| Crystal | Space group | Case | Functional | Result | lab value |
|---|---|---|---|---|---|
| Os2SrO6 | P-31m | - | MACE-MPA-0 (machine-learned potential) | c44 25.84 GPa; max. Γ phonon freq. (computed cell) 571.6 cm^-1; VRH Poisson's ratio 0.323; longitudinal sound speed in the polycrystalline material 4.236 km s⁻¹; transverse elastic wave velocity in the polycrystal 2.166 km s⁻¹; elastic Debye temperature θD 295.1 K | - |
| Y2TeSe | P4mm | - | DFT (PBEsol) | E_f -1.6 eV atom⁻¹ | - |
| Sr2Cr2OTe2F2 | I4/mmm | at 12 GPa | SCAN | magnetic moment per atom 0.9 Bohr magnetons per atom | - |
| RhLa2 | P-3m1 | - | vdW-DF | ρλ figure of merit for basal-plane transport 15.65 10⁻¹⁶ Ω m²; (ρλ)_c 15.12 10⁻¹⁶ Ω m² | - |
| ScCsS2 | P-3m1 | - | OFR2 | mean atomic volume 25 Å³/atom | - |
| Cu2MgTe2 | R-3m | - | HSE06 hybrid DFT | theoretical minimum direct band gap 1.545 eV | - |
| Y2S3 | C2/m | - | r2SCAN meta-GGA | mean atomic volume 26 Å³/atom | Y2S3 (P21/m): volume 23.57 Å³/atom (293 K, diffraction) |
| SrZn2AlGe | I4mm | - | r2SCAN meta-GGA | volumetric mass density 5.186 g/cm^3; nearest-neighbor distance averaged over all atoms 2.712 angstrom; unit-cell edge length a 4.324 angstrom; unit-cell edge length c 10.89 angstrom; ⟨dNN⟩ (Al site, 5-fold coordination) 2.579 angstrom | - |